{"formula": "CdBiS2I", "sg": "C2/m", "xc": "GGA-PBEsol", "harmonic mean of the directional hole effective masses [m0]": 0.860, "G_VRH [GPa]": 19.32, "VRH Young's modulus [GPa]": 50.10, "ν (Hill average)": 0.297, "speed of sound (longitudinal, polycrystalline) [km/s]": 3.199}
{"formula": "Sr2CAs2ClBr", "sg": "Cm", "xc": "HSE", "min. optical phonon freq. at Γ (imag. as negative) [cm-1]": 34.02}
{"formula": "Sr2LaFe3O9", "sg": "P-3m1", "xc": "LDA+U", "DOS near EF (about ±0.4 eV) [states/eV per atom]": 0.124, "spin polarisation in the vicinity of the Fermi level [%]": 82.91, "largest single-site spin moment (m_max) [μB]": 3.885, "experimental value": "Sr2LaFe3O9 (P-3c1): ordered moment = 3.28 μB (for Fe, 5 K, neutron powder diffraction)"}
{"formula": "ordered MgSe0.5S0.5", "sg": "P3m1", "case": "2 + 2 superlattice", "xc": "GGA-PBEsol", "volume [Å³ per atom]": 24.3}
{"formula": "Ni2PdGe", "sg": "P4/mmm", "xc": "GGA-PBEsol", "min. optical phonon freq. at Γ (imag. as negative) [cm-1]": 103.2}
{"formula": "ZrAuAl", "sg": "F-43m", "case": "+1% biaxial strain in the (001) plane", "xc": "WC", "E_strain [meV per atom]": 2.236, "mean in-plane stress σ∥ (positive = tensile) [GPa]": 1.863}
{"formula": "Ca4Sn2Se5S", "sg": "C2", "xc": "r²SCAN", "mean bond length at the S site for 6-fold coordination [Å]": 2.927, "mean bond length at the Se site for 6-fold coordination [Å]": 2.984}
{"formula": "FeIr3Al2", "sg": "P-3m1", "xc": "r²SCAN", "magnetic moment [Bohr magnetons per atom]": 0.74}
{"formula": "Y2La2O", "sg": "P4/mmm", "xc": "HSE", "remark": "doubtful: it includes the strain energy of another functional's geometry", "heat of formation [eV per atom]": -1.06}
{"formula": "HfZrTi2Ge2Si6", "sg": "C2", "xc": "rev-vdW-DF2", "remark": "doubtful: it includes the strain energy of another functional's geometry", "mixing energy relative to HfTiGeSi3 and ZrTiGeSi3 in the C2 structure [meV per atom]": 0.038}
{"formula": "Cd2GeTe4", "sg": "I-4", "xc": "RS-DDH", "computed smallest valence-to-conduction band gap at the same k-point [eV]": 1.209}
{"formula": "Ag2HgZrSTe3", "sg": "Cm", "xc": "r²SCAN", "heat of formation [eV per atom]": -0.46}
{"formula": "K2HfF4BrCl", "sg": "Cm", "case": "at 6 GPa", "xc": "r²SCAN", "volume [Å³ per atom]": 17.6}
{"formula": "CaPdF6", "sg": "Fm-3m", "xc": "GGA-PBEsol", "heat of formation [eV per atom]": -2.30}
{"formula": "BaSrAs2", "sg": "P-6m2", "xc": "GGA-PBEsol", "G_VRH [GPa]": 21.82, "VRH Young's modulus [GPa]": 55.27, "C11 [GPa]": 72.04, "C12 [GPa]": 36.29, "C13 [GPa]": 20.71, "C33 [GPa]": 60.77}
{"formula": "Ti4BC3", "sg": "Cm", "xc": "r²SCAN", "heat of formation [eV per atom]": -0.63}